Compound & Space group & Case & measured & Theory & Result \\
\hline
ordered In$_{0.375}$Ga$_{0.625}$Te$_{0.375}$Se$_{0.625}$ & P3m1, trigonal & biaxially strained by +3% in the (0001) plane & - & PBE+D3(BJ) & lattice constant a 4.098 Å; lattice constant c 32.19 Å; density 5.216 g/cm³; mean distance to the nearest neighbour 2.613 Å; shortest distance from Se to its first shell of neighbours 2.575 Å; longest distance from Se to its first shell of neighbours 2.678 Å \\
double perovskite WCuSr$_{2}$O$_{6}$ & - & under 10 GPa & WCuSr2O6 (I4/m) at ambient pressure: volume = 12.40 Å³/atom (diffraction) & DFT-PBE & volume 12.0 Å³/atom \\
Pd$_{2}$Si & P6$_{3}$/mmc, hexagonal & under 6 GPa & Pd2Si (P-62m) at ambient pressure: volume = 13.94 Å³/atom (diffraction) & optB86b-vdW & volume 13.7 Å³/atom \\
AlBN$_{2}$ & P$\bar{6}$m2, hexagonal & - & - & PBE+D3(BJ) & lowest optical phonon at the zone centre (negative if imaginary) -54.26 cm⁻¹ \\